Benchmark for CsCl-type RuAl

Young's modulus: calculated: CHGNet 0.3.0 (machine-learned potential) 127.2 GPa; PBEsol 295 GPa; r²SCANh 304 GPa; PBE+D3 298 GPa; optB88-vdW 260.6 GPa; r²SCAN+D3 309 GPa; BEEF-vdW 268 GPa; PBE 273.6 GPa; LAK 277 GPa; r2SCAN 299 GPa; SevenNet-l3i5 (machine-learned potential) 175.6 GPa; revPBE+D3 315 GPa; rVV10 265 GPa; LDA 305.2 GPa | expt.: 267 GPa (B2)
Lattice constant a: calculated: HSE06 2.97 Å; r²SCAN+rVV10 2.976 Å; r²SCAN+D4 2.975 Å; HSEsol 2.955 Å; r2SCAN 2.982 Å; HSE06+D3 2.935 Å; PBEsol 2.976 Å; PBE 3.003 Å; BEEF-vdW 3.01 Å; rev-vdW-DF2 2.991 Å; PBE0 2.972 Å; LAK 3.006 Å; r²SCAN-L 2.992 Å; LDA 2.956 Å | expt.: 2.992 Å (quoted from Fleischer et al.); 2.992 Å (diffraction)
Formation energy: calculated: PBEsol -0.627 eV/atom; LDA -0.652 eV/atom; RPA@r²SCAN -0.653 eV/atom; rev-vdW-DF2 -0.634 eV/atom; LAK -0.749 eV/atom; B3LYP -0.851 eV/atom; PBE0 -0.845 eV/atom; RPBE -0.634 eV/atom; HSE06 -0.819 eV/atom; PBE -0.639 eV/atom; r²SCAN0 -0.925 eV/atom; PET-OMATPES (a learned potential that was trained on r²SCAN), at its own relaxed structure and not DFT's -0.724 eV/atom; r2SCAN -0.715 eV/atom; PW91 -0.66 eV/atom | expt.: -120 kJ/mol, or -0.64 eV/atom (formation enthalpy); -124 kJ/mol, or -0.643 eV per atom (formation enthalpy, give or take 0.017, by direct synthesis calorimetry)